Within DFT-PBE, Ba2TiSnO6 (P4/mmm) (-2% biaxial strain in the (001) plane) is found to have an ε_zz (z normal to the (001) plane) of 1.497 %.
Within revTPSS, Al2Ga3InSb6 (#8) (remark: doubtful: the gap is so narrow that the bands may be inverted) is found to have a hole effective mass (harmonic mean over directions) of 0.080 mₑ.
Within DFT-PBEsol, Zn2HgSe3 (#71) (under 2.5 GPa pressure) is found to have a near-Fermi-level density of states (DOS, window half-width ≈ 0.2 eV) of 0.360 states/eV per atom.
alpha-cristobalite SiO2 (P41212) (-1% uniaxial strain along [001]) was studied in non-SCC DFTB (tight binding), where its strain energy per atom equals 0.155 meV per atom and its tension-positive uniaxial stress equals -0.368 GPa.
NbTaLi2O6 (#146) was studied in GLLB-SC, where its computed band-gap energy equals 6.01 eV.
Within DFT (LDA), CdIn2HfO6 (P-6m2) is found to have a near-Fermi-level density of states (DOS, window half-width ≈ 0.2 eV) of 0.113 states/eV per atom.
Within DFT-r2SCAN, VTaO5 (#6) (remark: doubtful) is found to have a m_e* of 1.28 mₑ.
NbLaPb2O6 (#225) was studied in DFT-PBE, where its hole effective mass (harmonic mean over directions) equals 0.556 mₑ.
Janus PtSSe (#156) (P3m1 ordered phase, 50% dissimilar pairs) was studied in r2SCAN+D3(BJ) (remark: doubtful: it includes the strain energy of another functional's geometry), where its energy relative to the P3m1 ordering with 25% unlike pairs equals -4.940 meV per atom.
CoRuSi4 (#123) (under 16 GPa pressure) was studied in DFT-PBE, where its cell volume per atom equals 12.9 Å3/atom.
Cd4Se3Te (P3m1) was studied in Stillinger-Weber (force field), where its cell volume per atom equals 29.2 Å3/atom.
A sheet of GeSb2SeTe3 was studied in DFT-r2SCAN (remark: doubtful), where its ionisation energy equals 4.81 eV.
LuSbAs (#5) (+1.5% uniaxial strain parallel to [010]) was studied in DFT-PBEsol, where its near-Fermi-level density of states (DOS, window half-width ≈ 0.4 eV) equals 0.291 states/eV per atom, its strain energy per atom equals 1.749 meV per atom and its tension-positive uniaxial stress equals 1.782 GPa.
Within PET-OMAD-S (machine-learned potential), AlInP2 (#115) is found to have a cell volume per atom of 22.8 Å3/atom.
TiHfN2 (#12) was studied in DFT-r2SCAN, where its near-Fermi-level density of states (DOS, window half-width ≈ 0.4 eV) equals 0.391 states/eV per atom.
Within DFT-PBEsol, manganese telluride (#194) (-1% uniaxial strain parallel to [11-20]) (remark: not the ground state; doubtful) is found to have a near-Fermi-level density of states (DOS, window half-width ≈ 0.2 eV) of 1.008 states/eV per atom, an average band velocity magnitude at E_F of 3.367 10⁵ m/s and a spin polarisation in the vicinity of the Fermi level of -34.79 %.
rock-salt zinc oxide ((001) biaxial strain, ε = +1.6%) was studied in GLLB-SC, where its m_e* equals 0.22 mₑ. When unstrained ZnO (P63mc) is measured, the electron mass is 0.3 m_e.
Within MACE-MPA-0 (machine-learned potential), ZnPbSSe (#123) is found to have a Voigt–Reuss–Hill shear modulus of 25.46 GPa, a Hill-averaged Young's modulus of 66.46 GPa, an elastic stiffness constant C11 of 103.6 GPa, an elastic stiffness constant C12 of 53.92 GPa, an elastic stiffness constant C13 of 29.16 GPa and an elastic stiffness constant C33 of 87.33 GPa.
Within DFT-PBE, NiCu2 (Fm-3m) is found to have a cell volume per atom of 13.8 Å3/atom.
Mn2ZnTe3 (P-3m1) (-1% uniaxial strain along [0001]) was studied in DFT-PBE, where its magnetic moment equals 1.38 μB per atom.
InCuAg2 (#156) ((0001) biaxial strain, ε = -0.75%) was studied in PET-MAD-S 1.6 (machine-learned potential), where its strain energy per atom equals 0.699 meV per atom and its direction-averaged in-plane stress σ_ip (positive for tension) equals -0.878 GPa.
Within DFT-PBE, zirconium nitride (#225) (fixed TiN cell) is found to have a near-Fermi-level density of states (DOS, window half-width ≈ 0.2 eV) of 0.265 states/eV per atom and an average band velocity magnitude at E_F of 11.96 10⁵ m/s.
ScCu4Al8 (I4/mmm) was studied in DFT-r2SCAN, where its cell volume per atom equals 14.6 Å3/atom.
Within rev-vdW-DF2, Pb2SnI6 (P3m1) (+3% biaxial strain in the (0001) plane) is found to have an a-axis lattice constant of 4.674 Å, a lattice constant c of 20.51 Å, a density of 5.541 g cm⁻³, a mean distance to the closest neighbouring atom of 3.254 Å, a min. Sn–1NN distance of 3.232 Å and a distance from Sn to its farthest first-shell neighbor of 3.232 Å.
SnMg2Se3 (#71) was studied in DFT-PBEsol (remark: doubtful), where its average ε_∞ equals 13.54 and its directionally averaged long-wavelength refractive index equals 3.680.
Within r2SCAN+rVV10, PdNi3 (#166) is found to have a magnetic moment of 0.66 μB per atom. When Ni0.75Pd0.25 (alloy, Fm-3m) is measured, the saturation moment per atom is 0.59 μB.
A sheet of MoReTe4 was studied in DFT-r2SCAN, where its near-Fermi-level density of states (DOS, window half-width ≈ 0.2 eV) equals 0.334 states/eV per atom.
Within DFT-r2SCAN, Zr2BaPbO6 (#123) (-2% uniaxial strain parallel to [100]) is found to have a strain energy per atom of 5.661 meV per atom and a tension-positive uniaxial stress of -6.117 GPa.
GaIn2P3 (#44) was studied in HSEsol, where its computed band-gap energy equals 1.61 eV.
Al2YLaO6 (#155) was studied in DFT-r2SCAN, where its computed band-gap energy equals 5.28 eV.
ω-niobium was studied in DFT-PBEsol, where its cell volume per atom equals 17.8 Å3/atom. When Nb (Im-3m) is measured, the volume is 17.98 Å³/atom (diffraction).
Ti3SrBa2O9 (#164) was studied in DFT-PBEsol, where its bulk modulus K equals 182 GPa.